First-principles data

1. ordered In₀.₅Ga₀.₅Te in I222, #23, P = 2 GPa: PET-OMat-S (machine-learned potential) volume 28.8 Å³/atom
2. Pb3SnS4 in C2/c, -1.5% uniaxial strain along [001]: DFT-HSE06 (remark: doubtful: two programs disagree under PBEsol) lattice constant a 14.61 Å
3. GaSc2N3 in Amm2: DFT-PBEsol calculated band gap 1.13 eV
4. barium iridium oxide (BaIrO₂) in Cmcm, #63, -1% isotropic strain within the (010) plane: DFT-r2SCAN longest distance from O to its first shell of neighbours 2.027 Å, strain normal to the (010) plane 0.709 %
5. ZrNi₂In₅ intermetallic in I4/mmm, #139: LAK density of states within about 0.2 eV of the Fermi level 0.360 states/eV per atom
6. vanadium chromium germanide (V₆CrGe) in Pm3̄, #200, -2.4% strain applied along the [001] axis: DFT-r2SCAN density 6.920 g/cm³, mean distance to the nearest neighbour 2.352 Å, shortest distance from V to its first shell of neighbours 2.222 Å, longest distance from V to its first shell of neighbours 2.891 Å, mean transverse strain 0.716 %
7. TiIr₂Ga intermetallic in I4/mmm, #139: DFT-r2SCAN formation energy -0.87 eV/atom
8. MgZn5S6 in C222, -3% uniaxial strain along [001]: AM05 electron effective mass 0.18 m_e
9. TaAgCu in P4/nmm: PBEsol+SOC density of states within about 0.2 eV of the Fermi level 0.416 states/eV per atom
10. ordered ZnPb₂I₅.₅Br₀.₅ in Pm, #6: DFT-HSE06 calculated band gap 2.65 eV
11. lead magnesium sulfide (Pb₃MgS₄) in P4/mmm, #123, +3% isotropic strain within the (001) plane: DFT-r2SCAN volume 26.2 Å³/atom
12. zinc lead sulfide (Zn₃Pb₅S₈) in Pm, #6: DFT-HSE06 density 5.706 g/cm³, mean distance to the nearest neighbour 2.496 Å, lattice constant a 8.516 Å, lattice constant b 3.982 Å, lattice constant c 13.44 Å, β of the conventional cell 108.1 °
13. barium metaniobate (BaNb₂O₆) in Pmma, #51, -0.8% isotropic strain within the (010) plane: PET-MAD-S 1.6+D3(BJ) (machine-learned potential) volume 13.7 Å³/atom [experimental value: unstrained BaNb2O6 (P21/c): volume = 13.86 Å³/atom (diffraction)]
14. LuNi₄Ga₂Al intermetallic in R3̄m, #166, +1% isotropic strain within the (101̄0) plane: MACE-MPA-0 (machine-learned potential) volume 14.1 Å³/atom
15. V₅Mn₄Cu intermetallic in P4/mmm, #123, P = 6 GPa: DFT-PBEsol volume 11.3 Å³/atom
16. gadolinium copper oxide (GdCuO₂) in P6₃/mmc, #194: DFT-r2SCAN largest spin moment on one atom 6.741 μB